Computed values

At the HSE06 level, S incorporated on the Se sublattice (S_Se) (next to 2 Hf and 1 Te) in a sheet of HfTeSe4 (sublattice concentration 1/24) (remark: doubtful: it includes the strain energy of another functional's geometry) shows a ΔE_sub of -0.15 eV.
At the HSE06 level, Lu4SO7 [No. 8] shows an average volume per atom of 13.5 Å³ per atom.
According to optB88-vdW, a (110) slab of ScAuZnIn [No. 216] (11.7 Å slab) has a density of states within about 0.2 eV of the Fermi energy of 0.460 states/eV per atom.
At the r2SCAN level, a (11-20)-oriented slab of RuCu (thickness ~8 Å, Mn replacing the outermost Ru atoms) (remark: doubtful) shows a density of states within about 0.2 eV of the Fermi energy of 0.777 states/eV per atom, an electron spin polarization in an energy window around E_F of 26.71 % and a largest atomic spin magnetic moment of 4.113 μB.
According to mTASK, Cu2ZnGa2Se3S2 [No. 8] has a conduction-band effective mass of 0.18 m_0.
According to r2SCAN+rVV10, CsCrTe2 [C2/m] has a magnetization M of 0.75 μ_B/atom.
According to PBEsol+DMFT, scheelite-type ErCrO4 (remark: 4f levels left out) has a computed band gap of 0.00 eV.
According to r2SCAN, a neutral Ca vacancy in Ca2Pt3Cu [R-3m] (24-atom cell) has a mean outward relaxation of the nearest neighbours around the defect of -0.044 angstrom and a maximum change in position of a host atom of 0.439 angstrom.
According to PET-OMat-S (machine-learned potential), Pb incorporated on the Ga sublattice (Pb_Ga) in WCr4Ga [No. 216] (sublattice concentration 1/4) has a ΔE_sub of 2.13 eV.
At the rVV10 level, an ultrathin sheet of ordered MoS1.5Te0.5 [No. 12] (N = 3 layers) (remark: doubtful) shows an electron affinity of 3.98 eV.
According to PBEsol, a (100) slab of GeSiCSn [No. 25] (5.4 Å slab) has a work function Φ of 4.51 eV.
According to HSE06, a (010) slab of Y3Ni2Si2 [No. 71] (6.1 Å slab) has a density of states within about 0.2 eV of the Fermi energy of 0.728 states/eV per atom.
According to HLE17, a sheet of Mg3Sn5O8 [Cmm2] (1 layer) has a conduction-band effective mass of 0.71 m_0.
According to PBEsol, the (11-20) surface of CrCdO6I [P312] (10.2 Å film) (remark: not the ground state; doubtful: two programs disagree under PBEsol) has a largest atomic spin magnetic moment of 2.154 μB.
At the r2SCAN level, RbAg3Se2 [C2/m] shows a lattice parameter a of 16.64 angstrom, a b of 4.396 angstrom and a lattice parameter c of 8.997 angstrom. Experiment gives RbAg3Se2 (C2/m) a = 16.654, b = 4.407, c = 8.854 Å (diffraction, on the paper's own axes).
At the EAM (force field) level, a (100) slab of Ag4Al3 [No. 71] (6.1 Å slab) shows a γ_surf of 1.11 J/m².